L12 CoPt3, -3% biaxial strain in the (001) plane | DFT-HSE06 | magnetic moment: 0.9 Bohr magnetons per atom [expt.: unstrained Co0.25Pt0.75 (Pm-3m): saturation moment per atom = 0.7 μB]
Ba2LaNbO6 in R-3, -1.6% biaxial strain in the (0001) plane | HISS+SOC | computed lowest direct bandgap: 5.496 eV
ordered Cs0.25K0.75H in I4/mmm, at 4.5 GPa | DFT-PBEsol | computed lowest direct bandgap: 1.917 eV
InBP2 in R3m | DFT-PBEsol | volume: 18 Å3/atom